DFT results

1. indium phosphide: GFN1-xTB (tight binding) empirical-model Hv 3.937 GPa, polycrystalline P-wave velocity 4.756 km s⁻¹, speed of sound (shear waves, polycrystal) 2.397 km s⁻¹, Debye temperature derived from elastic moduli 267.8 K; vs expt.: Vickers hardness = 406 kgf/mm² (single crystal), longitudinal speed of sound = 5.13 km/s (zincblende, 300 K), transverse speed of sound = 3.1 km/s, Debye temperature = 321 K (zincblende, 300 K)
2. zinc-blende GaP (F-43m): PET-OMat-S (machine-learned potential) empirical-model Hv 7.488 GPa, polycrystalline P-wave velocity 5.938 km s⁻¹, speed of sound (shear waves, polycrystal) 3.518 km s⁻¹, Debye temperature derived from elastic moduli 421.4 K; vs expt.: Knoop hardness = 945 kgf/mm² (zincblende), longitudinal speed of sound = 6.32 km/s (298 K), transverse speed of sound = 3.75 km/s, Debye temperature = 456 K (zincblende)
3. Al4N3P (P-43m): PET-OMAD-S (machine-learned potential) empirical-model Hv 10.90 GPa, polycrystalline P-wave velocity 9.247 km s⁻¹, speed of sound (shear waves, polycrystal) 4.932 km s⁻¹, Debye temperature derived from elastic moduli 704.0 K
4. zinc-blende SnC (F-43m): PET-OMat-S (machine-learned potential) empirical-model Hv 13.23 GPa, polycrystalline P-wave velocity 5.968 km s⁻¹, speed of sound (shear waves, polycrystal) 3.640 km s⁻¹, Debye temperature derived from elastic moduli 471.0 K
5. ordered InSb0.25As0.75 (P-43m): PW91 (remark: doubtful) empirical-model Hv 2.615 GPa, polycrystalline P-wave velocity 3.592 km s⁻¹, speed of sound (shear waves, polycrystal) 1.789 km s⁻¹, Debye temperature derived from elastic moduli 190.4 K
6. germanium: rev-vdW-DF2 empirical-model Hv 6.276 GPa, polycrystalline P-wave velocity 4.740 km s⁻¹, speed of sound (shear waves, polycrystal) 2.885 km s⁻¹, Debye temperature derived from elastic moduli 328.2 K; vs expt.: Knoop hardness = 7.65 GPa, longitudinal speed of sound = 5.41 km/s, transverse speed of sound = 3.1 km/s (293 K), Debye temperature = 374 K (compiled low-temperature limit)
7. indium antimonide: GGA-PBE empirical-model Hv 2.959 GPa, polycrystalline P-wave velocity 3.429 km s⁻¹, speed of sound (shear waves, polycrystal) 1.897 km s⁻¹, Debye temperature derived from elastic moduli 190.5 K; vs expt.: Knoop hardness = 223 kgf/mm² (zincblende, 300 K), longitudinal speed of sound = 3.59 km/s (293 K), transverse speed of sound = 1.91 km/s (293 K), Debye temperature = 202 K
8. gallium arsenide: GGA-PBE empirical-model Hv 5.980 GPa, polycrystalline P-wave velocity 4.790 km s⁻¹, speed of sound (shear waves, polycrystal) 2.813 km s⁻¹, Debye temperature derived from elastic moduli 321.9 K; vs expt.: Knoop hardness = 750 kgf/mm², or 7.35 GPa (300 K), longitudinal speed of sound = 5.12 km/s, transverse speed of sound = 3.35 km/s (single crystal, 300 K, piezoelectrically active shear mode), Debye temperature = 344 K (0 K)
9. ordered Sn0.625Si0.375 (P-43m): GGA-PBEsol empirical-model Hv 4.749 GPa, polycrystalline P-wave velocity 4.453 km s⁻¹, speed of sound (shear waves, polycrystal) 2.532 km s⁻¹, Debye temperature derived from elastic moduli 273.8 K
10. alpha-tin: MACE-MPA-0 (machine-learned potential) empirical-model Hv 1.618 GPa, polycrystalline P-wave velocity 3.027 km s⁻¹, speed of sound (shear waves, polycrystal) 1.395 km s⁻¹, Debye temperature derived from elastic moduli 141.9 K; vs expt.: Debye temperature = 210 K (gray, calorimetric, low-temperature limit); Sn (I41/amd): Vickers hardness = 0.0696 GPa (polycrystal, load 0.49 N, Vickers microhardness), longitudinal speed of sound = 3390 m/s (polycrystal), transverse speed of sound = 1.67 km/s (polycrystal, 295 K)
11. zinc-blende GaSb (F-43m): GGA-PBEsol empirical-model Hv 4.644 GPa, polycrystalline P-wave velocity 4.067 km s⁻¹, speed of sound (shear waves, polycrystal) 2.351 km s⁻¹, Debye temperature derived from elastic moduli 254.2 K; vs expt.: Knoop hardness = 4.41 GPa, longitudinal speed of sound = 4.3 km/s, transverse speed of sound = 2.52 km/s, Debye temperature = 265 K (bulk value)
12. InB3As4 (P-43m): RPBE+D3 (remark: doubtful) empirical-model Hv 8.978 GPa, polycrystalline P-wave velocity 5.673 km s⁻¹, speed of sound (shear waves, polycrystal) 3.340 km s⁻¹, Debye temperature derived from elastic moduli 425.2 K